Simulation summary

Task: estimate the SevenNet-0 (machine-learned potential) result for NbW7 intermetallic (P4/mmm) (+2.4% [110] uniaxial strain).
Answer: average volume per atom 16.5 Å3/atom

Q: What does GGA-PBEsol give for Ti5Co7 intermetallic (P-3m1)?
A: The formation energy is -0.35 eV/atom.

Q: What does GGA-PBEsol give for Ca2WO4 (calcium tungsten oxide) (I4/mmm)?
A: The average volume per atom is 12.9 Å3/atom.

Q: What does PET-MAD-S 1.6 (machine-learned potential) give for Fr3CuAg2Bi2 (C2/m)?
A: The G_Hill is 5.14 GPa, the Hill-averaged Young's modulus is 14.07 GPa, the ν_H is 0.368, the longitudinal sound velocity v_l (polycrystalline) is 1.845 km/s, the isotropic aggregate V_S is 0.843 km/s and the Debye temperature (elastic) is 83.27 K.

Task: estimate the GGA-PBEsol result for Ti5C2N3 (Immm).
Answer: formation energy -1.55 eV/atom

Q: What does HSE06+D3(BJ) give for C10H6Tl2F4N4 (C2/m) (under an applied pressure of 4 GPa)?
A: The average volume per atom is 10.5 Å3/atom.

Task: estimate the SevenNet-l3i5 (machine-learned potential) result for NaSnCl3 (sodium tin chloride) (Pm) (remark: without LO-TO splitting).
Answer: top zone-centre optical mode 202 cm⁻¹

Task: estimate the GGA-PBEsol result for Ta2NbSbO10 (Pm) (+4.5% biaxial strain in the (010) plane, other dimensions held) (remark: doubtful).
Answer: hole effective mass (harmonic mean over directions) 5.598 m_0

Task: estimate the MS1 result for In3AuAl3Ge2 (indium gold aluminum germanide) (P-62m) ((10-10)-plane biaxial strain: -2.4%).
Answer: N(E) within ~0.2 eV of E_F 0.337 states/eV per atom

Task: estimate the HSE result for YSb (yttrium antimonide) (Pm-3m) (cell parameters taken from LaSb) (remark: doubtful).
Answer: average Fermi velocity 4.488 10⁵ m/s

Task: estimate the r²SCAN result for VNi6Ge6 (vanadium nickel germanide) (P6/mmm).
Answer: compression modulus 163 GPa

Q: What does DFT-LDA give for ordered Mn8Sn0.5Ge0.5 (C2/m) (remark: doubtful: it includes the strain energy of another functional's geometry)?
A: The formation energy is 0.05 eV/atom.

Q: What does SevenNet-l3i5 (machine-learned potential) give for D0a NbNi3?
A: The formation energy is -0.31 eV/atom.
In the lab, NbNi3 (Pmmn) shows a formation enthalpy of -130 kJ/mol, or -0.33 eV per atom (give or take 0.049, by calorimetry).

Q: What does HLE17 give for CsMnCl3 (Pm-3m) (-3% biaxial strain in the (001) plane)?
A: The maximum spin magnetic moment on a single atom is 4.555 Bohr magnetons.

Task: estimate the r²SCAN result for ordered La2Ni2GeAs0.5P0.5 (Imm2) (+0.8% [010] uniaxial strain).
Answer: calculated bandgap energy 0.00 eV

Task: estimate the r2SCAN+D3(BJ) result for VPO5 (P4/nmm).
Answer: calculated bandgap energy 1.72 eV

Task: estimate the r²SCAN result for Mg2Ta2O7 (magnesium tantalum oxide) (C2/m) (-0.5% [100] uniaxial strain).
Answer: conduction-band effective mass 1.81 m_0

Task: estimate the HSE result for Nb2O5 (Pmma) (+1% biaxial strain in the (001) plane).
Answer: calculated bandgap energy 2.63 eV
Measurements on unstrained Nb2O5 (amorphous) find a band gap of 3.4 eV.

Q: What does HSE give for W6Ru7 intermetallic (R-3m)?
A: The calculated bandgap energy is 0.00 eV.

Task: estimate the TM result for B2 RuGa ((001)-plane biaxial strain: -0.75%).
Answer: average volume per atom 13.4 Å3/atom
Experiment gives unstrained RuGa (Pm-3m) a volume of 13.64 Å³/atom (diffraction).

Task: estimate the GGA-PBEsol result for FeCuC5N6O (I4mm) (+0.8% biaxial strain in the (110) plane).
Answer: maximum spin magnetic moment on a single atom 0.629 Bohr magnetons, energy relative to the unstrained structure 0.532 meV atom⁻¹ and mean biaxial stress (tension positive) 0.748 GPa

Task: estimate the r2SCAN+D3(BJ)-ATM result for Sr2Zr3O8 (strontium zirconium oxide) (C2/m) (under an applied pressure of 8 GPa).
Answer: hole effective mass (harmonic mean over directions) 2.014 m_0

Q: What does vdW-DF3-opt1 give for H8As2ClF (F-43m)?
A: The conduction-band effective mass is 0.37 m_0.

Task: estimate the MACE-MPA-0 (machine-learned potential) result for Rh5Ag3 intermetallic (Pmm2) (remark: without LO-TO splitting).
Answer: top zone-centre optical mode 192 cm⁻¹

Q: What does HSE give for MgY2Ni4Si3 (P-4m2)?
A: The N(E) within ~0.2 eV of E_F is 0.384 states/eV per atom.

Task: estimate the HSE result for Au2CdSiS2Se2 (C2).
Answer: formation energy -0.36 eV/atom

Task: estimate the r²SCAN result for Cu2CaGeS2Se2 (C2).
Answer: formation energy -0.80 eV/atom

Q: What does GGA-PBEsol give for Zr2AuAl intermetallic (I4/mmm) (remark: without LO-TO splitting)?
A: The top zone-centre optical mode is 314 cm⁻¹.

Q: What does PET-OMat-S (machine-learned potential) give for GaAlB2As4 (Imm2)?
A: The compression modulus is 84 GPa.

Q: What does DFT-LDA give for SrNiPdGaSi (Pma2) (remark: doubtful: it includes the strain energy of another functional's geometry)?
A: The formation energy is -0.67 eV/atom.

Q: What does GGA-PBEsol give for L12 Ni3Ge (Pm-3m)?
A: The N(E) within ~0.4 eV of E_F is 0.678 states/eV per atom.

Q: What does LAK give for FeIr6Cu intermetallic (P4/mmm) (-1.2% [110] uniaxial strain)?
A: The magnetic moment is 0.72 μB per atom.